Computed values

With r2SCAN, we obtain for ScRu₂Si₂ [No. 139] a crystallographic density Dx of 6.43 g/cm^3, an atomization energy per atom of 6.03 eV per atom and a N(EF) of 0.49 per eV per atom.

Calculations on MoTc2Ge [Fm-3m] with r2SCAN yield an atomic volume of 14.4 Å^3/atom.

With r2SCAN, we obtain for K₃NaS₃Cl₂ [No. 31] an electronic contribution to the dielectric constant from r2SCAN of 3.00.

With scattering in proportion to the density of states in r²SCAN with spin-orbit coupling, we obtain for NaLiZn₂Bi₂ [No. 164] (temperature: 300, doping: 20) a Seebeck coefficient at room temperature and an electron concentration of 10²⁰ cm⁻³ with a scattering rate proportional to the density of states of 25 μV/K and a thermopower at p = 10²⁰ cm⁻³ and T = 300 K with a scattering rate proportional to the density of states of -66 μV/K.

Calculations on Sn₃Se₂Br₂ [No. 11] with r²SCAN+rVV10 yield a calculated direct band gap of 1.65 eV.

Calculations on dolomite-type BaTi(BO₃)₂ with PBEsol yield an enthalpy of formation of -2.88 eV per atom.

With r2SCAN, we obtain for Tl₂Be₃S₄ [No. 21] a total magnetic moment per atom of 0.00 μ_B/atom.

When CdI2 (P63mc) is measured, the band gap is 3.2 eV (an indirect gap, at an unstated temperature, by optical absorption, on a single crystal). With HSE06 with spin-orbit coupling, we obtain for 4H-CdI₂ a fraction of the CBM spin texture along a single axis (HSE06) of 95 %, a HSE06 spin-splitting energy ΔE at the CBM of 3 meV, a bandgap calculated using HSE06 with SOC of 2.77 eV, a valence-band-edge spin splitting calculated with HSE06 of 0.000 meV, a HSE06 conduction-band-edge Rashba constant of 0.13 eV Å and a Rashba spin-orbit coupling parameter at the top of the valence band in HSE06 of 0.00 eV Å.